Ni6Ga7 (R-3); DFT (r2SCAN); volume 12 Å³/atom
CaZn2 (Imma); DFT (r2SCAN); volume 21 Å³/atom
distorted infinite-layer CaFeO2; DFT (r2SCAN); formation energy -2.3 eV/atom
Zr2SiSb3 (P-4m2); DFT (PBE); magnetic moment 0.0 μB/atom
Na2S (P-62m); DFT (PBE); volume 22 Å³/atom [experiment: Na2S (Fm-3m): volume 23.39 Å³/atom (diffraction)]
rhombohedral neodymium oxide fluoride; PBEsol+D3; total width of the hyperbolic ranges 189 cm⁻¹; lowest optical vibration 104 cm⁻¹
trilithium hexafluoroaluminate (Li3AlF6) (R3); DFT (r2SCAN); formation energy -3.5 eV/atom [experiment: Li3AlF6 (C2/c): formation enthalpy -3384 kJ/mol (298 K, NIST-JANAF thermochemical tables)]
Ba2Po5Te (P4/mmm); DFT (r2SCAN); formation energy -0.8 eV/atom
LiReO3 (R3c); DFT (r2SCAN); width of the clear window above the lowest plasmon 0.75 eV; width of the hyperbolic range of photon energy 0.31 eV; chroma C* 38; lightness L* 65; redness a* 11; yellowness b* 37
ZnPd(CN)4 (I-4m2); DFT (r2SCAN); magnetic moment 0.0 μB/atom
HfGeTe (P4/nmm); DFT (r2SCAN); resistivity at 300 K 16 μΩ cm
SnGeSe3 (Cmc21); DFT (r2SCAN); density 4.72 g/cm³; energy above competing phases 63 meV/atom; cohesive energy 3.25 eV/atom
RbBiTe2 (R-3m), temperature: 300; Boltzmann equation in PET-MAD, on a structure that the potential relaxed and DFT didn't; share of the lattice thermal conductivity that is tunnelling between modes at 300 K by the Boltzmann equation in a learned potential 12 %; share of the heat-carrying phonons' scattering that is by four-phonon collisions at 300 K by the Boltzmann equation in a learned potential 15 %; free path beyond which half of the heat is carried at 300 K by the Boltzmann equation in a learned potential 7.8 nm
RbLi2Br3 (Immm); r2SCAN+rVV10; density 3.49 g/cm³; energy above competing phases 6 meV/atom; cohesive energy 3.24 eV/atom
claudetite II (diarsenic trioxide); r2SCAN with independent particles and HSE06's gap, at long wavelengths; long-wave birefringence by independent particles 0.061; long-wave refractive index by independent particles 1.90 [experiment: size of the birefringence 0.14 (claudetite, greatest minus least index), refractive index 1.92 (claudetite, at 589 nm, anisotropic crystal)]
AgScTe2 (P3m1); derived from a calculation of effective masses (r2SCAN on HSE06+D3's structure, without spin-orbit coupling); contrast between the electrons' and the holes' directions in r2SCAN 3.4
SnP (Pmma); DFT (PBEsol); density 4.76 g/cm³; states at Fermi level 0.33 per eV per atom [experiment: SnP (GeP type, tetragonal, I4mm): density 5.68 g/cm³ (high-pressure phase quenched to ambient, powder X-ray diffraction)]
Pd5H4 (I4/m); DFT (r2SCAN); formation energy -0.1 eV/atom
Au2SnBr6 (Fddd); r2SCAN+rVV10 (remark: without LO-TO splitting); highest zone-center phonon 267 cm-1
rock-salt CsH (Fm-3m); DFT (r2SCAN); density 3.42 g/cm³; cohesive energy 1.77 eV/atom [experiment: density 3.4 g/cm³ (298 K), cohesive energy 82.7 kcal/mol (298 K)]
RaAsS3 (P21/c); G0W0 with the Bethe-Salpeter equation (from r2SCAN); theoretical optical gap by G0W0 and the Bethe-Salpeter equation 3.34 eV; energy of the lowest direct exciton by G0W0 and the Bethe-Salpeter equation 3.35 eV; theoretical binding energy of the exciton that the optical gap counts 0.57 eV
Lu2Mn3Al (R-3m); DFT (r2SCAN); density 7.91 g/cm³; energy above competing phases -5 meV/atom; cohesive energy 3.91 eV/atom; states at Fermi level 0.83 per eV per atom
K4HBr3 (Pm-3m); hybrid DFT (HSE06); theoretical band gap 4.4 eV
silver zinc iodide (Ag2ZnI4) (Pmn21); DFT (r2SCAN); density 5.11 g/cm³; energy above competing phases 0 meV/atom; cohesive energy 2.23 eV/atom
TaPt2Zn (I4/mmm); DFT (r2SCAN); formation energy -0.6 eV/atom
Cs6InPb8 (R-3); r2SCAN+rVV10; density 6.03 g/cm³; energy above competing phases 63 meV/atom; cohesive energy 2.44 eV/atom; states at Fermi level 0.48 per eV per atom
Sr13Sn5Te18 (Cm), gap: HSE06, wavelength: 589, thickness: 500; an independent-particle absorption spectrum (r2SCAN+rVV10, shifted to HSE06's gap); theoretical height of the onset of absorption above the band gap 0.02 eV; refractive index at 589 nm 3.90; birefringence at 589 nm 1.226
Cs2SbCl6 (I41/amd); hybrid DFT (HSE06); theoretical band gap 0.9 eV
PtInAl (F-43m); DFT (r2SCAN); share of sunlight that a flat surface absorbs 21 %; plasmonic quality −ε1/ε2 at 633 nm 3.60; reflectance at 633 nm 88 %; transmittance of daylight through a film 10 nm thick 60 %; contrast of the reflectance between polarisations at 633 nm 0 points; ratio of the second-greatest to the greatest of the three principal plasma energies 1
Ga2SnGeO2(BO3)2 (P21/m); r2SCAN+rVV10; magnetic moment 0.0 μB/atom
Cs3Ca2I7 (I4/mmm); r2SCAN+rVV10; magnetic moment 0.0 μB/atom
Rb2UTiO6 (R3m); hybrid DFT (HSE06); theoretical band gap 3.5 eV